DFT-PBEsol run on MgZnO2 in P-6m2, at 3 GPa finished: average volume per atom = 11.0 A^3/atom
SOGGA run on PbSe2 in I4/mcm, at 1.5 GPa finished: average volume per atom = 25.1 A^3/atom
DFT (r2SCAN) run on La4Sc in I4/m finished: average volume per atom = 34.2 A^3/atom
DFT (r2SCAN) run on SrLi₂ in No. 191 finished: average volume per atom = 34.4 A^3/atom
DFT (r2SCAN) run on CaTe in No. 194 finished: average volume per atom = 32.8 A^3/atom [lab value: CaTe (Fm-3m): volume 31.93 Å³/atom (diffraction)]
hybrid DFT (HSE06) run on Au₆MgAl in No. 225 finished: average volume per atom = 17.1 A^3/atom
hybrid DFT (HSE06) run on Sr₂IrRuFe₂Ge₄ in No. 21 (remark: doubtful) finished: average volume per atom = 18.8 A^3/atom
PET-OMAD-S (machine-learned potential) run on Mg₂ScPd₂ in No. 12 finished: average volume per atom = 17.3 A^3/atom
PET-OMAD-S (machine-learned potential) run on NbAl in No. 187 finished: average volume per atom = 16.8 A^3/atom
DFT (LDA) run on Be₄Se₃O in No. 215 finished: average volume per atom = 13.6 A^3/atom
MACE-MPA-0 (machine-learned potential) run on CdZn3S3Te in P3m1, at 1 GPa finished: average volume per atom = 23.6 A^3/atom
AM05 run on Ba2Nb2O7 in C2/m, at 4 GPa (remark: doubtful: it relaxed to a cell whose proportions differ from the given one's by over 8%) finished: average volume per atom = 17.6 A^3/atom